First-principles data

C30H20 (space group P-1), at 1 GPa by DFT-LDA (remark: doubtful) -> effective mass of electrons 3.00 m_0
ordered PtSi0.5Sn0.5 (space group #43) by MACE-MPA-0 (machine-learned potential) (remark: doubtful: it relaxed to a cell whose proportions differ from the given one's by over 8%) -> arithmetic mean of the Voigt and Reuss shear moduli 25.41 GPa, E_Hill 71.70 GPa, Poisson's ratio (Voigt–Reuss–Hill average) 0.411, longitudinal sound speed in the polycrystalline material 3.671 km s⁻¹, shear sound speed (polycrystalline) 1.428 km s⁻¹, Debye temperature from elastic wave velocities 184.3 K
ordered Cd0.5Hg0.5S (space group #33), +1.5% (001) biaxial strain, out-of-plane dimension fixed by HSE06 hybrid DFT -> calculated electronic band gap 1.2 eV
NaBaAgHfS4 (space group #112) by MS1 -> ΔEf -1.4 eV/atom
α-magnesium pyrovanadate, uniaxial strain ε = -3% along [010] by r2SCAN meta-GGA -> calculated electronic band gap 3.6 eV
Na2H4InO4Cl (space group #129) by WC -> calculated min. direct gap 3.414 eV
HfPt2Se3Te3 (space group #156) by r2SCAN+rVV10 -> mean atomic volume 25 Å^3/atom
Rb2Al2Se3S (space group P1), at 3 GPa by HSE06 hybrid DFT -> longest center-to-vertex distance in the Al coordination polyhedron 2.378 Å, volumetric strain -14.20 %
AuCu2GaTe4 (space group Pmm2) by r2SCAN meta-GGA -> N(E) within ~0.4 eV of EF 0.532 states/eV per atom, E − E(I-42m ordering) 4.503 meV/atom
Sr2PtAg (space group #160) by r2SCAN meta-GGA -> volumetric mass density 5.638 g/cc, mean nearest-neighbour distance 2.962 Å, unit cell dimension a 4.623 Å, lattice parameter c 22.83 Å, mean distance d_avg of the 3 nearest atoms from the Ag site 2.669 Å
BSc3N4 (space group Imm2) by DFT-LDA -> hole effective mass (harmonic mean over directions) 0.630 m_0
δ′-dititanium nitride (space group #141), uniaxial strain ε = +1.2% along [001] by GFN1-xTB (tight binding) -> mean atomic volume 12 Å^3/atom [expt.: unstrained Ti2N (I41/amd): volume 12.58 Å³/atom (diffraction)]